First-principles data

Within DFT-LDA, AlB₂Sb₃ in No. 164 is found to have a volume per atom of 20.5 Å3/atom.
MgZn6O7 in C2/m (-2.4% uniaxial strain along [010]) was studied in MACE-MPA-0+D3(BJ) (machine-learned potential), where its volume per atom equals 9.8 Å3/atom.
monoclinic BaBiO₃ in No. 12 was studied in GGA-PBE, where its volume per atom equals 17.1 Å3/atom. In the lab, BaBiO3 (C2/m) shows a volume of 16.35 Å³/atom (diffraction).
Within SevenNet-0 (machine-learned potential), PbAl₂SnO₆ in No. 121 is found to have a volume per atom of 10.9 Å3/atom.
CoNi₃Si₈ in No. 47 (+0.75% biaxial strain parallel to (001)) was studied in GGA-PBEsol, where its volume per atom equals 12.9 Å3/atom.
V₂O₅ in No. 139 (at a pressure of 10 GPa) was studied in r²SCAN, where its volume per atom equals 14.3 Å3/atom. In experiments on V2O5 (Pmmn) at ambient pressure, the volume is 12.91 Å³/atom (diffraction).
TaSi₄Ge₅ in No. 119 was studied in SevenNet-0 (machine-learned potential), where its volume per atom equals 22.3 Å3/atom.
Within MACE-MPA-0 (machine-learned potential), Bi₄PO₄Br in No. 12 is found to have a volume per atom of 20.5 Å3/atom.
Within DFT-LDA, Te in No. 221 is found to have a volume per atom of 30.4 Å3/atom. Experiment gives Te (P3221) a volume of 33.77 Å³/atom (diffraction).
MgPbO₂ in No. 129 (+0.8% uniaxial strain parallel to [001]) was studied in DFT-LDA, where its volume per atom equals 17.4 Å3/atom.
Hg₂PCl in No. 156 was studied in GGA-PBEsol, where its volume per atom equals 27.9 Å3/atom.
Fe4Pt3Pd in Cmmm (+0.5% biaxial strain in the (010) plane) was studied in PET-OMat-S (machine-learned potential), where its volume per atom equals 14.0 Å3/atom.
Within vdW-DF-cx, BiSbTe₃ in No. 10 (+1% uniaxial strain parallel to [010]) is found to have a volume per atom of 33.6 Å3/atom.
Ag₂CuAl in No. 156 was studied in GGA-PBE, where its volume per atom equals 15.9 Å3/atom.
Within PET-OMat-S (machine-learned potential), ordered Ga₀.₈In₀.₂N in No. 166 (+1% biaxial strain parallel to (0001)) is found to have a volume per atom of 10.6 Å3/atom.
HfTiN2 in C2 (+2.4% biaxial strain in the (001) plane) was studied in PET-MAD-S 1.6 (machine-learned potential), where its volume per atom equals 11.0 Å3/atom.
PbTiO2Se in Pmm2 was studied in GGA-PBEsol, where its volume per atom equals 17.5 Å3/atom.
BaSrNBr in No. 160 was studied in WC, where its volume per atom equals 26.0 Å3/atom.
Within GGA-PBEsol, 8H-SiC in P63mc is found to have a volume per atom of 10.3 Å3/atom. In experiments on SiC (P63mc), the volume is 10.34 Å³/atom (8-layer polytype, diffraction).
HgRuP2 in R3m (at 3 GPa) was studied in rev-vdW-DF2, where its volume per atom equals 20.5 Å3/atom.
Within r²SCAN, ordered Mg₀.₅Cd₀.₅GaAlO₄ in No. 44 (+2% uniaxial strain parallel to [100]) is found to have a volume per atom of 10.6 Å3/atom.
Within SCAN, HfN in No. 194 is found to have a volume per atom of 11.4 Å3/atom. Measurements on HfN (Fm-3m) find a volume of 11.53 Å³/atom (diffraction).
ordered In₀.₂Al₀.₂Ga₀.₆Sb in No. 6 (+3% uniaxial strain parallel to [001]) was studied in GGA-PBEsol, where its volume per atom equals 30.5 Å3/atom.
ordered Ta₀.₅Nb₀.₅O₂ in No. 14 (-1.5% uniaxial strain parallel to [100]) was studied in GGA-PBEsol, where its volume per atom equals 11.6 Å3/atom.
Within DFT-LDA, NiAs-type TiSb is found to have a volume per atom of 20.6 Å3/atom. As measured, it has a volume of 22.91 Å³/atom (diffraction).
Co₂Ni₃Si₁₀ in No. 139 (-3% biaxial strain parallel to (001)) was studied in GGA-PBEsol, where its volume per atom equals 12.4 Å3/atom.
Within DFT-LDA, GaB₃N₂P₂ in No. 25 is found to have a volume per atom of 13.3 Å3/atom.
Within PBE+U, Cs₄K₂Mn₂O₅ in No. 12 is found to have a volume per atom of 25.2 Å3/atom.
ScAlO₃ in No. 12 (+1.5% biaxial strain parallel to (001)) was studied in DFT-LDA, where its volume per atom equals 10.3 Å3/atom. As measured, unstrained ScAlO3 (Pnma) has a volume of 9.30 Å³/atom (293 K, diffraction).
Cs2FI in R-3m was studied in GGA-PBEsol, where its volume per atom equals 38.0 Å3/atom.
Within r²SCAN, ordered LiTa₀.₅Nb₀.₅O₃ in No. 123 is found to have a volume per atom of 12.2 Å3/atom.
Within PET-OMat-S (machine-learned potential), Sn in Pm-3m is found to have a volume per atom of 29.4 Å3/atom. Experimentally, Sn (I41/amd) has a volume of 27.05 Å³/atom (diffraction).